CsRbHOCl in #1, -0.75% isotropic strain within the (001) plane; MACE-MPA-0 (machine-learned potential) (remark: without LO-TO splitting); top optical phonon 3684 cm-1
Ga2AlN2As in #8; PET-OMAD-S (machine-learned potential) (remark: without LO-TO splitting); top optical phonon 635 cm-1
MoPt2Al in P4/mmm; MACE-MPA-0 (machine-learned potential) (remark: without LO-TO splitting); top optical phonon 276 cm-1
Sc4Au3In in #166, -1% isotropic strain within the (10-10) plane; DFT-r2SCAN (remark: without LO-TO splitting); top optical phonon 222 cm-1
InGa2AlSb4 in I-4, +1% uniaxial strain along [110]; PET-MAD-S 1.6 (machine-learned potential) (remark: without LO-TO splitting); top optical phonon 296 cm-1
SrCu2SiS4 in #121, +1.2% isotropic strain within the (001) plane; r²SCAN+D3(BJ)-ATM (remark: without LO-TO splitting); top optical phonon 523 cm-1
D022 titanium trialuminide; DFT-HSE06 (remark: without LO-TO splitting); top optical phonon 359 cm-1
AgInSe2 (silver indium selenide) in #166, (11-20) plane strained biaxially by +1.5%, remaining dimensions unchanged; DFT-r2SCAN (remark: without LO-TO splitting); top optical phonon 173 cm-1; vs measured: unstrained AgInSe2 (I-42d): highest zone-centre phonon = 219 cm⁻¹ (single crystal, polarised far-infrared reflectivity at room temperature)
CsGaF4 in #123; PET-MAD-S 1.6 (machine-learned potential) (remark: without LO-TO splitting); top optical phonon 580 cm-1
Bi3InSe6 in #160; rVV10 (remark: without LO-TO splitting); top optical phonon 174 cm-1
hexagonal chromium disilicide; DFT-HSE06 (remark: without LO-TO splitting); top optical phonon 511 cm-1; vs measured: highest zone-centre phonon = 456 cm⁻¹ (single crystal, 295 K, circularly polarised Raman)
HfNiCuIn in #216, -1% isotropic strain within the (001) plane; DFT-HSE06 (remark: without LO-TO splitting); top optical phonon 183 cm-1
In4N2PSb in #156, in the unit cell of In4N2PAs; DFT-r2SCAN (remark: without LO-TO splitting); top optical phonon 527 cm-1
Ti3Mg2 in #166; DFT-PBEsol (remark: without LO-TO splitting); top optical phonon 316 cm-1
FrK2TaO4 in #121; PET-MAD-S 1.6 (machine-learned potential) (remark: without LO-TO splitting); top optical phonon 833 cm-1
zinc blende ZnS in #216, +4.5% [110]/[001] shear strain; BLYP+D3(BJ) (remark: without LO-TO splitting); top optical phonon 281 cm-1; vs measured: unstrained ZnS (F-43m): highest zone-centre phonon = 276.9 cm⁻¹ (inelastic neutron scattering at room temperature)